Computed values

* HfRuSi [P-62m]: r2SCAN meta-GGA resistivity times mean free path along worst axis 45.8 ×10⁻¹⁶ Ω m²
* Cs3Pb2PaO6 [P-3m1]: r2SCAN meta-GGA electron mass (in the ab plane) 2.4 m_e, electron mass (along c) 1.6 m_e
* VO(SO4) [P-1]: r2SCAN+U hole mass (at 25° from [1−11]) 28 m_e
* calciotantite (CaTa₄O₁₁): GW (G0W0@r2SCAN) computed band gap 5.47 eV [lab value: band gap = 4.5 eV (optical transmission)]
* MgV₆O₁₅ [Cm, No. 8]: HSE06 hybrid DFT computed band gap 0.00 eV
* Li₂PbZnO₄ [P2/m, No. 10]: r2SCAN meta-GGA mean electron mass 0.40 electron masses
* C10H14ClN3O2 [Cc]: r2SCAN+rVV10 electron mass (at 4° from c) 3.3 m_e, electron mass (at 4° from the normal to the bc plane) 5.6 m_e
* ErFe₂Ge₂ [I4/mmm, No. 139]: r2SCAN meta-GGA states at the Fermi level 0.31 per eV per atom